DFT results

compound; symmetry; theory; result; observed
Ti7Nb2; #187; DFT (PBEsol); near-Fermi-level density of states (DOS, window half-width ≈ 0.2 eV) 1.304 states/eV per atom; -
body-centered cubic V; -; r2SCAN meta-GGA; volume per atom 13 Å³ per atom; volume 13.89 Å³/atom (diffraction)